Ag2HgICl3 (Cm) by r2SCAN → r2SCAN band gap before spin-orbit correction 1.34 eV
Zn6VO4(PO4)3 (P1) by r2SCAN → elastic stiffness constant C45 -0.5 GPa, elastic stiffness constant C46 -0.4 GPa, elastic stiffness constant C56 -7.4 GPa
Sc2NiIr (P4/mmm) by r2SCAN → spectral position of the reflectivity minimum 470 nm, reflectivity at the dip wavelength 32 %
Na3BO3 (P2_1/c) by r2SCAN → B 2p electron count per atom (filled states) 1.1, B 2p-band center vs. VBM (occupied states) -3.96 eV, O 2p electron count per atom (filled states) 5.1, O 2p-band center vs. VBM (occupied states) -2.26 eV
Ne (Fm-3m) by HSE06 → calculated electronic band gap 14.92 eV; vs expt.: Ne (Fm-3m): band gap = 21.58 eV (at an unstated temperature, by optical transmission, on a film)
Pd4Zr3P4 (Pm) by r2SCAN → Zr 4d electron count per atom (filled states) 3.0, normalized first moment of the occupied Zr 4d projected density of states about EF -3.14 eV, Pd 4d electron count per atom (filled states) 9.2, normalized first moment of the occupied Pd 4d projected density of states about EF -3.93 eV, P 3p electron count per atom (filled states) 3.8, normalized first moment of the occupied P 3p projected density of states about EF -4.24 eV
KNi(CO3)2 (R-3) by r2SCAN+U → zz component of the K electric-field-gradient tensor in its principal axis system -3.58 ×10²¹ V/m², EFG asymmetry parameter η at the K site 0.00, magnitude of e²qQ/h at the K site 5.21 MHz, highest ν_NQR(K) 2.61 MHz, zz component of the Ni electric-field-gradient tensor in its principal axis system 0.06 ×10²¹ V/m², EFG asymmetry parameter η at the Ni site 0.00
BiF5 (C2/c) by r2SCAN+rVV10 → nearest-neighbour bond length d(Bi–F) 1.96 Å
RuNaCsCl6 (C2) by r2SCAN+rVV10 → mean atomic volume 31.9 Å3/atom
Ga2ZnMg8 (C2/m) by r2SCAN → N(EF) 0.32 per eV per atom
Cr3V (Cmcm) by r2SCAN → unscreened plasma frequency 4.51 eV, rms band velocity at the Fermi level 4.26 ×10⁵ m/s, figure of merit ρ0λ 11.7 ×10⁻¹⁶ Ω m², lowest Drude plasma frequency 4.30 eV, largest principal plasma frequency 4.86 eV, resistivity–mean free path product along the best axis 9.85 ×10⁻¹⁶ Ω m²
Mg3Cu2AgIn3 (P-62m) by r2SCAN → bare Drude plasma energy 6.52 eV, lowest unscreened intraband plasma energy over electric-field directions 6.03 eV, lowest plasmon energy 10.89 eV, plasmonic quality factor −ε1/ε2 at 633 nm 0.69, solar energy absorption of an opaque layer 20 %, visible light transmittance of a 10 nm film 14 %
Ti5Na4O12 (C2/m) by r2SCAN → electron effective mass along b 2.1 m0, electron effective mass at 19° from c* 19 m0, electron effective mass me* at 19° from a 20 m0
RbTl2MnI6 (P1) by r2SCAN+U+rVV10 → Mn magnetic moment 4.54 Bohr magnetons
Cs8HI4Br3 (R-3m) by r2SCAN+rVV10 → magnitude of e²qQ/h at the Br site 8.36 MHz, highest ν_NQR(Br) 4.48 MHz
CuPdSr3 (P2_1/m) by r2SCAN → elastic stiffness constant C46 -2.8 GPa
PuSr2NaO6 (P2_1/c) by r2SCAN → me* 19.00 m0
Pd7Sc3Si4 (C2/m) by r2SCAN → compression modulus 153 GPa
Mg3Ag4Al2 (C2/m) by r2SCAN → nearest-neighbour bond length d(Ag–Al) 2.60 Å, nearest-neighbour bond length d(Mg–Ag) 2.93 Å, distance between nearest magnesium atoms 2.93 Å
C12H13N2O8V (P-1) by r2SCAN+rVV10 → nearest-neighbour bond length d(H–O) 0.97 Å, nearest-neighbour bond length d(N–H) 1.06 Å, nearest-neighbour bond length d(H–C) 1.08 Å, nearest-neighbour bond length d(C–O) 1.22 Å, nearest-neighbour bond length d(N–C) 1.33 Å, nearest-neighbour bond length d(V–O) 1.61 Å
Nd3Sb5O12 (I-43m) by r2SCAN → compression modulus 64 GPa
BaNbO6As (P2_1/c) by r2SCAN → elastic stiffness constant C11 63.0 GPa, elastic stiffness constant C12 54.0 GPa, elastic stiffness constant C13 47.7 GPa, elastic stiffness constant C22 160 GPa, elastic stiffness constant C23 50.8 GPa, elastic stiffness constant C33 110 GPa
Pd5LaSi2 (Immm) by r2SCAN → mean atomic volume 17.0 Å3/atom
MgNb3Se6 (P6322) by r2SCAN → width of the hyperbolic region 0.06 eV, absorptive part ε2 of the interband dielectric function averaged from 800 to 2500 nm 0.11
Ba6O5F (C2/m) by r2SCAN → elastic stiffness constant C46 6.2 GPa
Mn2CoSr3O9 (C2/m) by r2SCAN+U → Sr 4d PDOS at EF (states/eV/Sr atom) 0.028, Co 3d PDOS at EF (states/eV/Co atom) 0.18, Mn 3d PDOS at EF (states/eV/Mn atom) 0.008, O 2p PDOS at EF (states/eV/O atom) 0.38
Bi2CrSc6 (P-62m) by r2SCAN → DOS at EF with SOC 0.22 per eV per atom
PtNiBa2O6 (P-3m1) by r2SCAN + SOC → Eg (r2SCAN+SOC) 1.12 eV
IrAc2LiO6 (P2_1/c) by r2SCAN → mean atomic volume 12.7 Å3/atom
Tl3AtF2 (P21/m) by r2SCAN+rVV10 → calculated electronic band gap 2.43 eV
Bi4Zr7 (C2/m) by r2SCAN → N(EF) 0.56 per eV per atom
OsNiHgO6 (P312) by r2SCAN+U → largest local spin moment inside an integration sphere 1.59 Bohr magnetons